Computed values

Zr-Mo-Ag compound Zr6MoAg (No. 139) by r2SCAN → formation energy per atom 0.01 eV/atom
BaBi2Se4 (barium bismuth selenide) (No. 63) by r2SCAN+rVV10 → Bi–Se nearest-neighbor distance 2.82 angstrom, Ba–Se nearest-neighbor distance 3.17 angstrom
caesium lanthanum sulfate (No. 147) by r2SCAN → volume 18.9 Å³ per atom; vs observed: CsLa(SO4)2 (P21/c): volume = 15.53 Å³/atom (diffraction)
Al1 F1 O4 Se1 (No. 15) by r2SCAN → Se–O nearest-neighbor distance 1.63 angstrom, Al–F nearest-neighbor distance 1.81 angstrom
La14CSb8O7 (P4bm) by r2SCAN+rVV10 → number of electrons in occupied 5d states per La atom 1.6, centroid of the occupied La 5d PDOS (EF = 0) -3.02 eV, number of electrons in occupied 4f states per La atom 0.2, centroid of the occupied La 4f PDOS (EF = 0) -2.59 eV, number of electrons in occupied 2p states per C atom 3.0, centroid of the occupied C 2p PDOS (EF = 0) -1.11 eV
CsCl-type MgTl by r2SCAN → C11 45.3 GPa, C12 38.4 GPa, C44 6.5 GPa
B6 Ni21 Si2 (No. 225) by r2SCAN → ħω_p 3.10 eV, root-mean-square Fermi velocity 2.63 ×10⁵ m/s, ρλ 14.9 ×10⁻¹⁶ Ω m², spin polarization P of the electric current 10 %
As1 Ge1 S2 Y4 (No. 10) by r2SCAN → 450 nm reflectance 30 %, 550 nm reflectance 30 %, 633 nm reflectance 31 %, 650 nm reflectance 31 %
Cu3AuF8 (copper gold fluoride) (No. 2) by r2SCAN → E_hull 63 meV atom⁻¹, cohesive energy 3.42 eV/atom, theoretical density 5.58 g cm⁻³, formation enthalpy with spin-orbit coupling -1.579 eV/atom
Y-Ir-Zn compound Y2Ir2Zn15 (No. 166), 193Ir Mössbauer spectroscopy by r2SCAN → iridium isomer shift referenced to metallic iridium -0.70 mm/s
DySnGe (Cmcm) by r2SCAN (remark: metallic, and in good metals electrons carry most of the heat) → B/G 1.58, longitudinal elastic wave velocity (vl) 4.01 km/s, transverse sound velocity 2.35 km/s, Debye sound velocity vD 2.60 km/s, Debye temperature (ΘD) 270 K, κ_min 0.59 W/m·K
Hf6RhTe2 (hafnium rhodium telluride) (No. 189) by r2SCAN → electric field gradient Vzz at Rh 12.8 ×10²¹ V/m², quadrupole asymmetry parameter for rhodium 0.00, electric field gradient Vzz at Te -9.08 ×10²¹ V/m², quadrupole asymmetry parameter for tellurium 0.00
SbPO4 (Pnma) by r2SCAN+rVV10 → number of electrons in occupied 5s states per Sb atom 1.7, normalized first moment of the occupied Sb 5s projected density of states about the VBM -5.89 eV, number of electrons in occupied 5p states per Sb atom 1.4, normalized first moment of the occupied Sb 5p projected density of states about the VBM -4.39 eV, number of electrons in occupied 3p states per P atom 1.1, normalized first moment of the occupied P 3p projected density of states about the VBM -5.83 eV
Ba2 Co1 H6 O6 (No. 14) by r2SCAN+U → linear pressure coefficient of Eg -17.6 meV/GPa, calculated band-gap deformation potential dE_g/d ln V 0.77 eV, calculated change in the smallest direct energy gap per unit volumetric strain 0.62 eV, volume scaling exponent of the magnetic moment 0.01, B 43.6 GPa
Rb3Na3MgBr8 (R-3m) by r2SCAN+rVV10 → mean Bader basin volume V_Bader of Rb 28.3 Å^3, mean Bader basin volume V_Bader of Na 9.8 Å^3, mean Bader basin volume V_Bader of Mg 6.2 Å^3, mean Bader basin volume V_Bader of Br 42.7 Å^3
Ti-Rh compound Ti2Rh (No. 139) by r2SCAN → unscreened Drude plasma energy 3.99 eV, smallest principal value of unscreened ħω_p 3.24 eV, first (lowest) plasmon energy 10.08 eV, total solar absorptance of an opaque surface 39 %, T_lum (film thickness 10 nm) 14 %, hyperbolic bandwidth 0.00 eV
Sr-Pd-Ga compound SrPdGa4 (No. 51) by r2SCAN → N_4d(EF) of Sr in states/(eV·Sr atom) 0.20, N_4d(EF) of Pd in states/(eV·Pd atom) 0.18, N_4s(EF) of Ga in states/(eV·Ga atom) 0.097, N_4p(EF) of Ga in states/(eV·Ga atom) 0.21
V-Fe-Co-Sn compound VFeCoSn (No. 216) by r2SCAN → volume 13.5 Å³ per atom
tungsten(IV) oxide (No. 225) by r2SCAN+U → bulk modulus K 306 GPa
CH6ClNO (Pbcm) by r2SCAN+rVV10 → energy spacing of the two uppermost valence bands 0.02 eV
Cl12 Ge1 Rb4 Rh1 (No. 123) by r2SCAN+rVV10 → linear pressure coefficient of Eg -34.0 meV/GPa, calculated band-gap deformation potential dE_g/d ln V 0.64 eV, volume scaling exponent of the magnetic moment 0.33, B 18.9 GPa
AgPbPuO5 (silver lead plutonium oxide) (No. 15) by r2SCAN → volume 16.8 Å³ per atom
Sr-Mg-In compound Sr3Mg2In3 (No. 71) by r2SCAN → imaginary part of the interband dielectric function at 3 eV 9.0, imaginary part of the interband dielectric function at 5 eV 3.2
Y2InSi2 (Pbam) by r2SCAN → colour parameter L* 78, colour parameter a* 0.00, CIE b* 2, CIE 1976 a,b chroma 3
Au1 O6 Rh1 Te1 (No. 163) by r2SCAN → total magnetic moment per atom 0.00 μB/atom
Li1 O12 P3 Sn1 Ti1 (No. 161) by r2SCAN → E_hull 7 meV atom⁻¹, cohesive energy 5.50 eV/atom, theoretical density 3.37 g cm⁻³, formation enthalpy with spin-orbit coupling -2.510 eV/atom
La-Cu-Al compound La2CuAl7 (No. 115) by r2SCAN → volume 20.5 Å³ per atom
Nb4 S2 Se2 Ta1 (No. 12) by r2SCAN → DOS at the Fermi level (SOC included) 0.45 per eV per atom
K1 O8 S2 Sc1 (No. 12) by r2SCAN + SOC → VB spin splitting 0.00 meV, valence-band spin-splitting strength αv 0.00 eV Å, CB spin splitting 0.00 meV, spin-splitting coefficient α for conduction electrons 0.00 eV Å
Ba4SrTe5 (R-3m) by r2SCAN+rVV10 shifted to the HSE06 gap → refractive index n (λ → ∞) 2.33, high-frequency dielectric constant 5.41, refractive index n (λ = 589 nm) 2.53, double refraction at long wavelengths 0.003, birefringence (λ = 589 nm) 0.004, direct absorption edge (α = 1 μm⁻¹) 2.77 eV
Y-Mg-Fe compound Y2MgFe2 (No. 127) by r2SCAN → small-sphere absorption in water over the 400–700 nm range 18 μm²/μm³, small-sphere absorption in water over the 700–1350 nm range 5.2 μm²/μm³
Sr-Ni-Pd-Bi compound SrNiPdBi2 (No. 11) by r2SCAN → worst-axis resistivity scaling figure of merit ρ0 × λ 37.0 ×10⁻¹⁶ Ω m²